{"formula": "Co5 Cu1", "sg": "#189", "xc": "EAM (force field)", "lowest optical phonon frequency at Γ (imaginary shown as negative) [cm-1]": 129.8}
{"formula": "As1 Li1 Rh1 Sc1", "sg": "#216", "xc": "PBEsol", "remark": "without LO-TO splitting", "highest phonon wavenumber at q = 0 (without LO–TO splitting) [cm-1]": 387}
{"formula": "As1 Ga1 In1 N1", "sg": "#160", "xc": "PBEsol", "calculated energy gap [eV]": 0.00}
{"formula": "Mo2BGe", "sg": "P63/mmc", "xc": "HSE06", "remark": "doubtful: it includes the strain energy of another functional's geometry", "formation energy per atom [eV per atom]": -0.26}
{"formula": "Ag2 K2 S4 Th1", "sg": "#12", "xc": "B3PW91", "calculated minimum direct energy gap [eV]": 2.862}
{"formula": "Mg2In3AlO8", "sg": "R-3m", "case": "on the lattice of Cd2In3AlO8", "xc": "WC", "calculated minimum direct energy gap [eV]": 1.693}
{"formula": "Ca1 O4 Rb2 Th1", "sg": "#10", "case": "+1.2% biaxial strain in the (010) plane", "xc": "HSE06+BSE", "n_BSE(589 nm)": 1.961}
{"formula": "C4 Cu1 N4 Ni1", "sg": "#63", "xc": "BEEF-vdW", "remark": "doubtful: it relaxed to a cell whose proportions differ from the given one's by over 8%", "directionally averaged hole effective mass (harmonic mean) [mₑ]": 6.750, "maximum local spin moment [Bohr magnetons]": 0.626}
{"formula": "ordered Mg0.75Hg0.25O", "sg": "#129", "xc": "SevenNet-0 (machine-learned potential)", "remark": "without LO-TO splitting", "highest phonon wavenumber at q = 0 (without LO–TO splitting) [cm-1]": 586}
{"formula": "Lu2ZnIn", "sg": "P4/mmm", "xc": "r²SCAN+rVV10+SOC", "average volume per atom [Å³ per atom]": 22.1}
{"formula": "rutile vanadium dioxide", "sg": "#136", "xc": "HSE12s", "average volume per atom [Å³ per atom]": 9.6, "expt.": "volume = 9.77 Å³/atom (diffraction)"}
{"formula": "Zn2Sn2Sb3P", "sg": "C2", "xc": "PET-OMAD-S (machine-learned potential)", "polycrystalline shear wave velocity [km/s]": 2.023, "ΘD (elastic) [K]": 220.4}
{"formula": "Cd2 Pb2 S3 Te1", "sg": "#6", "case": "+1.5% uniaxial strain along [010]", "xc": "r2SCAN", "E_strain [meV per atom]": 0.736, "uniaxial stress (tension positive) [GPa]": 0.517}
{"formula": "Nb1 Ta2 W4", "sg": "#166", "xc": "HSE06", "C33 [GPa]": 364.0, "C44 [GPa]": 99.06, "Voigt-Reuss-Hill Poisson ratio ν_VRH": 0.369, "speed of sound (longitudinal, polycrystalline) [km/s]": 4.668, "polycrystalline shear wave velocity [km/s]": 2.125, "ΘD (elastic) [K]": 279.8}
{"formula": "Be2 Hg1 Mg1 Se4", "sg": "#82", "xc": "GLLB-SC", "directionally averaged hole effective mass (harmonic mean) [mₑ]": 0.390}
{"formula": "Al3 Ga2 Ge1 La6", "sg": "#5", "xc": "HSE03", "average volume per atom [Å³ per atom]": 28.7}